First-principles data

PBE0 run on Sn2SbNbO6 (Amm2), on the lattice of Pb2SbNbO6 finished: calculated lowest direct bandgap = 3.248 eV
GW (G0W0@PBE) run on magnesium telluride (P6_3mc), +3% uniaxial strain along [11-20] finished: calculated lowest direct bandgap = 3.566 eV; vs measured: unstrained MgTe (zincblende, F-43m): band gap = 3.4 eV (direct, low temperature)
GW (G0W0@PBE) run on hafnium silicate (Cmmm), -1% biaxial strain in the (001) plane finished: calculated lowest direct bandgap = 3.832 eV
HSE06 run on CuAlCl4 (Cmmm), at 6 GPa finished: calculated lowest direct bandgap = 3.356 eV; vs measured: CuAlCl4 (P-42c) at ambient pressure: optical gap = 4.39 eV (powder, diffuse reflectance)
mBJ run on SnC3O8 (C2) finished: calculated lowest direct bandgap = 4.849 eV
r2SCAN run on Cd8Se3Te5 (Pm), Pm order with 54% unlike pairs finished: calculated lowest direct bandgap = 0.836 eV
optB88-vdW run on cubic strontium hafnate finished: calculated lowest direct bandgap = 4.277 eV; vs measured: SrHfO3 (Pnma): band gap = 6.1 eV (film, spectroscopic ellipsometry)
PBEsol0 run on ordered ZnS0.4Se0.4Te0.2 (I-4m2), +3% uniaxial strain along [001] finished: calculated lowest direct bandgap = 2.597 eV
PBE+D3(BJ) run on ordered WS1.5Se0.5 (R3m) finished: calculated lowest direct bandgap = 1.470 eV
HSE03 run on Ca3MgO4 (P4/mmm) finished: calculated lowest direct bandgap = 5.285 eV
HSE06@PBE run on silica (Pna2_1), -0.8% uniaxial strain along [001] finished: calculated lowest direct bandgap = 7.606 eV; vs measured: unstrained SiO2 (P42/mnm): optical gap = 8.75 eV (single crystal, 290 K, optical absorption threshold)
r2SCAN run on ordered Sc0.625In0.375N (Pmm2), +1.6% uniaxial strain along [010] finished: calculated lowest direct bandgap = 1.390 eV
PBE+rVV10L run on TiSiN2O (Cc), +1% uniaxial strain along [001] finished: calculated lowest direct bandgap = 2.488 eV
HSE06@PBE run on InGaS3 (indium gallium sulfide) (C2/m), -0.5% biaxial strain in the (001) plane finished: calculated lowest direct bandgap = 1.858 eV; vs measured: unstrained InGaS3 (P61): band gap = 2.73 eV (imaging spectroscopic ellipsometry)
PBE0@PBE run on ordered Hf0.75Zr0.25O2 (P-4m2), +2.4% biaxial strain in the (001) plane, other dimensions held finished: calculated lowest direct bandgap = 6.820 eV
HSE03 run on Na2CoGaO4 (sodium cobalt gallium oxide) (C2/m), +1.6% uniaxial strain along [010] finished: calculated lowest direct bandgap = 4.144 eV
PBE0@PBE run on cristobalite-type boron arsenate (I-4) finished: calculated lowest direct bandgap = 7.496 eV
HSE06@PBE run on lanthanum yttrium oxide (P-3m1), -0.5% biaxial strain in the (10-10) plane finished: calculated lowest direct bandgap = 5.717 eV
HSE06@PBE run on Li2NbBiO6 (lithium niobium bismuth oxide) (R3), +2% uniaxial strain along [0001], other dimensions held finished: calculated lowest direct bandgap = 3.100 eV
HSE06@PBE run on ordered Cs0.5Rb0.5BaI3 (P4/mmm), at 2 GPa finished: calculated lowest direct bandgap = 4.445 eV
PBE run on MoSTe (R3m) finished: calculated lowest direct bandgap = 1.259 eV
GW (G0W0@PBE) run on Na3BrI2 (P-3m1) finished: calculated lowest direct bandgap = 5.307 eV
r2SCAN run on TiWO5 (Pmn21), -1.2% biaxial strain in the (001) plane finished: calculated lowest direct bandgap = 1.561 eV
HSE06@PBE run on NaIO2H2 (Cmcm), on the lattice of NaIO2F2 finished: calculated lowest direct bandgap = 3.533 eV